First-principles data

anti-CdCl2-type Cs2O, (11-20)-oriented surface, 8.3 Å thick film; LDA; calculated smallest direct gap 0.813 eV; vs measured: bulk Cs2O (R-3m): smallest direct gap = 2.2 eV (powder, 4.2 K, optical absorption)
AgSbS2 (space group Pnma, orthorhombic), (010)-oriented surface, 9.6 Å thick film; PBEsol+D3(BJ); calculated smallest direct gap 1.554 eV; vs measured: bulk AgSbS2 (miargyrite, monoclinic, Cc): band gap = 1.72 eV (powder, diffuse reflectance spectroscopy)
CoI3 (space group C2/m, monoclinic); revTPSS; calculated smallest direct gap 0.841 eV
Pb3Sn2Se2Te3 (space group C2/m), (110) surface, 8.3 Å film; HSE; calculated smallest direct gap 1.194 eV
Mg2AuGaSe4 (space group I-42m, tetragonal), (100)-oriented surface, 5.9 Å thick film; HSE; calculated smallest direct gap 2.591 eV
Mg2ZnO3, (001) film, about 13 Å thick ({100} on the underlying cubic axes), with Cd for the outermost Zn; HSE12s; calculated smallest direct gap 2.851 eV
alpha-PbO2 (space group Pbcn, orthorhombic), (010)-oriented surface, 11.9 Å thick film; HSE; calculated smallest direct gap 1.287 eV
CaBiS2Br (space group C2/m, monoclinic), (010)-oriented surface, 4.0 Å thick film; HSE; calculated smallest direct gap 3.464 eV